First-principles data

Compound; Space group; Case; experiment; Method; Remark; Result
hexagonal Ta4Cr3; P6/mmm; [0001] axis strained uniaxially by +1.2%; -; PBEsol; without LO-TO splitting; highest optical phonon frequency at Γ 306 cm-1
monoclinic Ni4Au; C2/m; -; -; PET-OMat-S (machine-learned potential); -; "modulus of rigidity (Hill average) 64.29 GPa; isotropic Young's modulus in the Voigt–Reuss–Hill (VRH) scheme 172.7 GPa; Poisson's ratio from the Hill-averaged bulk and shear moduli 0.343; polycrystalline longitudinal elastic wave velocity v_l 4.842 km/s; polycrystalline shear wave velocity 2.366 km/s; Debye temperature from elastic constants 341.1 K"
orthorhombic GeSe2; C2221; -; -; PBEsol; -; V/N 29.7 Å³ per atom
tetragonal Sc2ZnIn; P4/mmm; +6.75% shear, axes [100] and [001]; -; WC; -; computed electronic band gap 0.00 eV
monoclinic Na2YAsO4; P2/m; -; -; r2SCANh; -; V/N 12.8 Å³ per atom
cubic InNiSn; F-43m; -; -; PBEsol; -; E_form -0.22 eV per atom
trigonal GaSnSe3; P-31m; +0.75% equibiaxial strain in (0001); -; r2SCAN+D3(BJ); -; out-of-plane strain ε_⊥ for the (0001) orientation -0.402 %
tetragonal TiCuGe; P4/nmm; -; -; PBEsol; -; E_form -0.50 eV per atom
tetragonal Sr2SSe; P4/mmm; -; -; HSE06; -; computed lowest direct band-gap energy E_dir 3.264 eV
tetragonal Ti4GaSi; I422; -; -; MACE-MPA-0 (machine-learned potential); -; bulk modulus B_0 143 GPa
trigonal CaRhO6Br; P312; -; -; RS-DDH; -; computed lowest direct band-gap energy E_dir 1.904 eV
tetragonal Sr2HfS4; I4/mmm; -; -; r2SCANh; -; "computed lowest direct band-gap energy E_dir 1.783 eV; median of the energy distribution of optical transitions 6.035 eV"
Mo2CSi; Imm2; -; -; PBEsol; doubtful: the cells may differ in a second way, such as a distortion that only some of them made, so their differences needn't come from the stated change; "electronic density of states near the Fermi level (within about 0.2 eV) 0.535 states/eV per atom; average v_F 3.935 10⁵ m/s; direction-averaged Drude plasma frequency 4.564 eV; bulk resistivity × MFP, directional mean 10.61 10⁻¹⁶ Ω m²"
cubic SrZn2Y; Fm-3m; -; -; PBEsol; -; "elastic constant C44 32.69 GPa; direction-averaged Drude plasma frequency 4.280 eV; bulk resistivity × MFP, directional mean 14.48 10⁻¹⁶ Ω m²; Poisson's ratio from the Hill-averaged bulk and shear moduli 0.252; polycrystalline longitudinal elastic wave velocity v_l 3.956 km/s; polycrystalline shear wave velocity 2.278 km/s"
rhombohedral Sr4P2BrI; R-3m; -; -; PET-OMat-S (machine-learned potential); -; frequency of the lowest Γ-point optical mode (negative values denote imaginary frequencies) 33.70 cm-1
Fe9Ge; C2/m; -; -; PBEsol; -; "electronic density of states near the Fermi level (within about 0.2 eV) 0.917 states/eV per atom; spin polarization near E_F -0.04 %; modulus of rigidity (Hill average) 90.88 GPa; isotropic Young's modulus in the Voigt–Reuss–Hill (VRH) scheme 234.7 GPa; largest on-site spin moment 2.344 Bohr magnetons; Poisson's ratio from the Hill-averaged bulk and shear moduli 0.291"
rhombohedral CdGa4Bi4S; R3m; -; -; r²SCAN; without LO-TO splitting; highest optical phonon frequency at Γ 310 cm-1
Hg2GaAl; C2/m; -; -; r²SCAN; -; E_form 0.16 eV per atom
trigonal Hf4TiS6Se4; P3m1; -; -; PET-OMat-S+D3(BJ) (machine-learned potential); without LO-TO splitting; highest optical phonon frequency at Γ 331 cm-1
L12 FePd3; -; under 5 GPa; FePd3 (Pm-3m) at ambient pressure: saturation moment per atom = 1.09 μB (experimental moment per formula unit); r2SCAN+rVV10; -; magnetization M 1.10 μB/atom
NbOsSb; F-43m; -; -; PBEsol; doubtful: the gap is so narrow that the bands may be inverted; conduction-band effective mass 0.28 mₑ
trigonal Mn9CoPt2; P-3m1; -; -; AM05; not the ground state; magnetization M 0.25 μB/atom
trigonal SnSi3; P3m1; [0001] axis strained uniaxially by -2%; -; r²SCAN; -; "frequency of the lowest Γ-point optical mode (negative values denote imaginary frequencies) 67.02 cm-1; average lattice thermal conductivity at 300 K 56.33 W m⁻¹ K⁻¹; in-plane (⊥ c) lattice thermal conductivity at 300 K 66.67 W m⁻¹ K⁻¹; c-axis lattice thermal conductivity at 300 K 35.66 W m⁻¹ K⁻¹; direction-averaged lattice contribution to the thermal conductivity at 300 K with every element isotopically pure 64.83 W m⁻¹ K⁻¹"
CoAu; P4/nmm; -; -; EAM (force field); -; frequency of the lowest Γ-point optical mode (negative values denote imaginary frequencies) 72.41 cm-1
hexagonal Ti6AgTe2; P-62m; -; -; SCAN; doubtful: the average over energy may be far from the value at the Fermi level itself, and can even change the other way; electronic density of states near the Fermi level (within about 0.2 eV) 0.643 states/eV per atom
tetragonal Ta3Ni; P4/mmm; -; -; PBEsol; -; "elastic constant C13 163.0 GPa; elastic constant C33 286.7 GPa; elastic constant C44 65.69 GPa; Poisson's ratio from the Hill-averaged bulk and shear moduli 0.378; polycrystalline longitudinal elastic wave velocity v_l 4.285 km/s; polycrystalline shear wave velocity 1.899 km/s"
Cr3Bi2; R-3m; -; -; r2SCAN+rVV10; -; electronic density of states near the Fermi level (within about 0.2 eV) 0.662 states/eV per atom
orthorhombic NaGaH2; Cmcm; -; -; PBEsol; -; E_form -0.17 eV per atom
SrMoF6; I4/m; -; -; MACE-MPA-0 (machine-learned potential); doubtful; V/N 22.1 Å³ per atom
tetragonal Ta4AlW5; P4/mmm; -0.5% equibiaxial strain in (001); -; r²SCAN; -; "electronic density of states near the Fermi level (within about 0.2 eV) 0.674 states/eV per atom; E_strain 1.104 meV/atom; mean in-plane stress σ_∥ (positive = tensile) -1.977 GPa"
tetragonal CaAgIn; I4/mmm; -; -; r²SCAN; -; E_form -0.40 eV per atom
tetragonal YNbO4; I41/a; +2.4% biaxial strain in the (001) plane; -; r²SCAN; -; "frequency of the lowest Γ-point optical mode (negative values denote imaginary frequencies) 121.2 cm-1; average ε_∞ 4.376; n_avg (long-wavelength limit, mean over directions) 2.092; birefringence Δn (n_e − n_o) -0.080"